Task: estimate the PBEsol result for hexagonal Pd2Ge (space group P-62m) (+5.4% shear strain between [0001] and [11-20]) (remark: without LO-TO splitting).
Answer: highest-frequency Γ mode without LO–TO splitting 260 1/cm

Task: estimate the SevenNet-l3i5 (machine-learned potential) result for Ge2As2O (space group Cmc21, #36) (remark: without LO-TO splitting).
Answer: highest-frequency Γ mode without LO–TO splitting 556 1/cm

Task: estimate the r²SCAN result for CsNS3 (space group R3m, #160) (remark: without LO-TO splitting).
Answer: highest-frequency Γ mode without LO–TO splitting 810 1/cm

Task: estimate the rev-vdW-DF2 result for hexagonal molybdenum ditelluride (+2% uniaxial strain along [11-20]) (remark: without LO-TO splitting).
Answer: highest-frequency Γ mode without LO–TO splitting 282 1/cm
Experimentally, unstrained MoTe2 (P63/mmc) has a highest zone-centre phonon of 290 cm⁻¹ (micro-Raman).

Q: What does HSE06 give for BaCuO4 (space group P-1, #2) (remark: without LO-TO splitting)?
A: The highest-frequency Γ mode without LO–TO splitting is 1283 1/cm.

Q: What does optB88-vdW give for TaCr2 (space group Fd-3m, #227) (remark: without LO-TO splitting)?
A: The highest-frequency Γ mode without LO–TO splitting is 407 1/cm.

Q: What does r²SCAN give for Pt3Cd (space group Pm-3m, #221) (on the lattice of Pt3In) (remark: without LO-TO splitting)?
A: The highest-frequency Γ mode without LO–TO splitting is 184 1/cm.

Task: estimate the SevenNet-0 (machine-learned potential) result for Hg3ZnSTe3 (space group R3m) (-1.2% biaxial strain in the (11-20) plane) (remark: without LO-TO splitting).
Answer: highest-frequency Γ mode without LO–TO splitting 244 1/cm

Task: estimate the SevenNet-l3i5 (machine-learned potential) result for Ba2Sc2P2N (space group I4/mmm, #139) (remark: without LO-TO splitting).
Answer: highest-frequency Γ mode without LO–TO splitting 444 1/cm

Task: estimate the PBEsol result for Mg2BeHgZn2Te6 (space group C2, #5) (+4.5% shear strain between [100] and [010]) (remark: without LO-TO splitting).
Answer: highest-frequency Γ mode without LO–TO splitting 443 1/cm

Q: What does MACE-MPA-0 (machine-learned potential) give for Sc2S2Te (space group Immm, #71) (remark: without LO-TO splitting)?
A: The highest-frequency Γ mode without LO–TO splitting is 275 1/cm.

Q: What does PBEsol give for titanium digermanide (space group P6222, #180) (remark: without LO-TO splitting)?
A: The highest-frequency Γ mode without LO–TO splitting is 280 1/cm.